1. ordered Cd$_{0.8}$Hg$_{0.2}$Te (R3m), -1.6% biaxial strain in the (0001) plane: DFT (PBEsol) theoretical minimum vertical band gap 0.206 eV; vs expt.: unstrained Cd0.8Hg0.2Te (alloy, F-43m): band gap 1.05 eV (300 K, optical transmission)
2. platinum, +1.6% biaxial strain in the (001) plane: revTPSS DOS within ~0.2 eV of E$_{F}$ 1.764 states/eV per atom, ⟨v$_{F}$⟩ 4.285 10⁵ m/s
3. SrNi$_{5}$As$_{3}$ (Cmcm): DFT (PBE) net magnetization 0.0 μB per atom
4. LiNbO2 (P63/mmc), +2% biaxial strain in the (11-20) plane: PET-MAD-S 1.6 (machine-learned potential) volume per atom 10 Å³/atom; vs expt.: unstrained LiNbO2 (P63/mmc): volume 9.66 Å³/atom (diffraction)
5. Au$_{3}$Bi$_{3}$In$_{2}$Sn (P3m1): SevenNet-0 (machine-learned potential) minimum optical phonon frequency ω$_{min}$ at the Γ point (imaginary modes negative) 20.27 cm-1
6. lutetium tantalate (Pmn2$_{1}$): DFT-LDA (remark: doubtful) hole eff. mass (directional harmonic avg.) 4.133 mₑ
7. ordered In$_{0.5}$Al$_{0.5}$BN$_{2}$ (Pm): r2SCAN meta-GGA theoretical minimum vertical band gap 1.293 eV
8. Pt$_{3}$S$_{2}$Se$_{4}$ (P$\bar{3}$m1), -1.5% uniaxial strain along [11-20]: PBE+D3(BJ) a 3.704 Å, c-axis length 14.45 Å, density 9.428 g/cm3, average nearest-neighbor distance ⟨d$_{NN}$⟩ 2.468 Å, minimum distance from Pt to its nearest neighbors 2.427 Å, maximum first-shell bond length around platinum 2.515 Å